HSEsol run on HP3-SiS2(1 1 0) surface, 7.8 Å film finished: ionization potential = 7.5 eV
GGA-PBE run on SC16 GaAs(0 0 1) surface, 7.1 Å film finished: electron affinity = 3.9 eV [measured: GaAs (cubic, F-43m): electron affinity 4.07 eV]
PBE+D3(BJ) run on SnSSe in C2/m, sheet, 1 layer finished: mean distance to the nearest neighbour = 2.634 Å, height between the outermost atoms = 3.265 Å, lattice constant a = 3.746 Å, lattice constant b = 6.471 Å
PW91 run on orthorhombic TiPtSi2 in Pmn21 finished: calculated band gap = 0.0 eV
GGA-PBEsol run on monoclinic YSc6AlN8 in C2/m, neutral nitrogen monovacancy (next to 1 Al, 4 Sc and 1 Y), 32-atom cell finished: calculated widest gap near the Fermi level = 0.311 eV, calculated gap between filled and empty levels = 0.000 eV
r²SCAN+rVV10 run on SrPd3Pt2 in Cmmm (remark: doubtful: it includes the strain energy of another functional's geometry) finished: formation energy = -0.5 eV/atom
MACE-MPA-0 (machine-learned potential) run on alpha-Ga2O3(0001) surface in R-3c, 13.4 Å film finished: surface energy = 1.0 J/m2
LDA run on InCu3O2 in R-3m finished: calculated band gap = 0.0 eV
GGA-PBEsol run on CGeSi4 in Imm2, (100) surface, 3.6 Å film finished: ionization potential = 4.4 eV
GGA-PBE run on trigonal Cu2InGaO4 in P-3m1, platinum replacing copper, 1 in 8 finished: net spin moment of the cell = 1 μB, largest spin moment on one atom = 0.196 μB
revPBE run on chalcopyrite CuGaS2(1 1 0) surface in I-42d, 5.7 Å film finished: ionization potential = 5.4 eV
GGA-PBE run on cubic CaTe2 in Pa-3 finished: calculated band gap = 1.8 eV
GGA-PBE run on tetragonal FeSe in P4/nmm, nanosheet, 2 layers (remark: doubtful) finished: work function = 4.3 eV [measured: FeSe (P4/nmm): work function 5.05 eV (on the (001) face, by laser photoemission, on a cleaved crystal)]
GGA-PBE run on orthorhombic Au3In(1 0 0) surface in Pmmn, 9.4 Å film (remark: doubtful: it includes the strain energy of another functional's geometry) finished: surface energy = 0.7 J/m2
LDA run on tetragonal MgZnO2(1 1 0) surface in P4/mmm, 6.4 Å film finished: electron affinity = 3.1 eV
r²SCAN run on tetragonal TiWAl6 in P4/mmm, molybdenum replacing tungsten, 1 in 4 finished: density of states within about 0.4 eV of the Fermi level = 0.279 states/eV per atom
HSE06@PBE run on MgHgZnTe3 in Imm2, (100) surface, 4.5 Å film finished: calculated smallest direct gap = 2.492 eV
GGA-PBE run on tetragonal Sr2HfTiO6 in I4/m, potassium replacing strontium, 1 in 6 finished: substitution energy = 4.3 eV
HSE06@PBE run on CaS in I4/mmm, under -1.5% of biaxial strain in the (001) plane finished: calculated widest gap near the Fermi level = 3.525 eV, calculated gap between filled and empty levels = 3.525 eV [measured: unstrained CaS (NaCl structure, Fm-3m): band gap 4.43 eV (2 K, indirect, X-Gamma)]
GGA-PBE run on AlSb, (110) slab, about 9 Å thick, with As for the outermost Sb finished: calculated band gap = 0.9 eV
LDA run on tetragonal VCoCu(1 0 0) surface in I4mm, 4.5 Å film finished: density of states within about 0.2 eV of the Fermi level = 1.391 states/eV per atom, spin polarisation near the Fermi level = -24.97 %, largest spin moment on one atom = 1.088 μB
revPBE run on WMoSi4 in P21/m, As substituting for Si (next to 2 Mo, 5 Si and 3 W), 1 in 16 finished: density of states within about 0.4 eV of the Fermi level = 0.168 states/eV per atom
GGA-PBE run on Co2GaAs in P21 (remark: doubtful) finished: shear modulus (Hill average) = 65.09 GPa, Young's modulus (Hill average) = 169.3 GPa, Poisson's ratio (Hill average) = 0.301, longitudinal speed of sound in a polycrystal = 5.140 km/s, transverse speed of sound in a polycrystal = 2.744 km/s, elastic Debye temperature = 392.1 K
vdW-DF-C09 run on rhombohedral ScInN2(10-10) surface in R-3m, 3.8 Å film finished: ionization potential = 4.5 eV